First-principles data

Q: What does HLE17 give for monoclinic YScTa2Ir4Sb4 (#4) (superlattice period 2 + 2) (remark: doubtful: the result may have an error that comes from the set-up or the analysis)?
A: The hole mass (harmonic mean over directions) is 0.491 m_e.

Q: What does HSE06 give for tetragonal MoWB (#127) (superlattice period 1 + 1)?
A: The energy of formation is -0.31 eV/atom.

Task: estimate the HSE06 result for tetragonal Sn3Te (#123) (remark: doubtful).
Answer: density of states within about 0.4 eV of the Fermi level 0.361 states/eV per atom

Task: estimate the MACE-MPA-0 (machine-learned potential) result for TaNbNi3 (P4mm) (1 + 1 superlattice).
Answer: energy of formation -0.25 eV/atom

Q: What does WC give for orthorhombic Hf4C3S (#65)?
A: The density of states within about 0.4 eV of the Fermi level is 0.255 states/eV per atom.

Q: What does MACE-MPA-0 (machine-learned potential) give for Ru4SiGe (Pmc21) (1 + 1 superlattice)?
A: The shear modulus (Hill average) is 98.92 GPa, the Young's modulus (Hill average) is 266.8 GPa, the highest zone-centre vibration of the computed cell is 335.7 cm⁻¹, the Poisson's ratio (Hill average) is 0.349, the longitudinal speed of sound in a polycrystal is 6.439 km/s and the transverse speed of sound in a polycrystal is 3.104 km/s.

Q: What does HSE06+BSE give for A-type Lu2O3?
A: The refractive index at 589 nm with excitons is 2.138.
Measurements on Lu2O3 (Ia-3) find a refractive index of 1.9349 (single crystal, at 589.3 nm, small-prism refractometry).

Task: estimate the WC result for tetragonal Sr3MgSe2S2 (#99) (superlattice period 2 + 2).
Answer: hole mass (harmonic mean over directions) 0.463 m_e